First-principles data

In experiments on SiC (R3m), the volume is 10.36 Å³/atom (diffraction).
Task: estimate the PET-OMAD-S (machine-learned potential) result for 4H-silicon carbide (initial space group P63mc, form 2).
Answer: average volume per atom 10.4 Å³/atom

Task: estimate the PET-MAD-S 1.6 (machine-learned potential) result for tetragonal barium rhodium antimonide (BaRh2Sb2) (I4/mmm).
Answer: Hill-averaged shear modulus GH 20.79 GPa, Hill-averaged Young's modulus 55.25 GPa, C11 97.55 GPa, C12 32.57 GPa, C13 46.30 GPa and C33 54.69 GPa

Q: What does DFT (PBEsol) give for tetragonal V2FeIr9 intermetallic (P4/mmm) (remark: not the ground state)?
A: The transverse acoustic velocity vT in polycrystalline form is 3.380 km s⁻¹ and the elastic-constant Debye temperature TD is 467.2 K.

Task: estimate the DFT-LDA result for tetragonal Pd2CuGa intermetallic (P4/mmm).
Answer: DOS within ~0.2 eV of EF 0.181 states/eV per atom and average Fermi velocity 6.397 10⁵ m/s

Q: What does r2SCAN meta-GGA give for orthorhombic francium bismuth antimonide (Fr9Bi2Sb) (Immm) (-1.5% isotropic strain within the (010) plane)?
A: The average volume per atom is 54.1 Å³/atom.

Task: estimate the HSE06 hybrid DFT result for monoclinic ScInCS (P2/m) (+0.5% axial strain in the [001] direction).
Answer: DOS within ~0.2 eV of EF 0.073 states/eV per atom

Q: What does DFT (PBEsol) give for tetragonal CeScNi2Bi2 intermetallic (P-4m2)?
A: The average volume per atom is 21.4 Å³/atom.

Q: What does r2SCAN meta-GGA give for rhombohedral potassium uranium fluoride (KUF6) (R-3)?
A: The computed band gap Eg is 2.13 eV.

Task: estimate the PET-MAD-S 1.6 (machine-learned potential) result for tetragonal Mg4SSe2Te (I-42m).
Answer: C44 25.55 GPa, polycrystalline Poisson's ratio ν (Hill average) 0.333, longitudinal sound velocity vl (polycrystalline) 4.690 km s⁻¹, transverse acoustic velocity vT in polycrystalline form 2.348 km s⁻¹ and elastic-constant Debye temperature TD 261.2 K

Q: What does WC give for tetragonal Cs2SnCl4I2 (I4/mmm) (remark: doubtful: it includes the strain energy of another functional's geometry)?
A: The formation energy per atom is -1.42 eV per atom.

Q: What does DFT (PBEsol) give for cubic rubidium silver nickel fluoride (Rb2AgNiF6) (Fm-3m)?
A: The formation energy per atom is -2.05 eV per atom.

Q: What does r2SCAN meta-GGA give for monoclinic In2Ga2P3Sb (Cm)?
A: The P-site bond length averaged over the 4 nearest neighbours is 2.494 Å.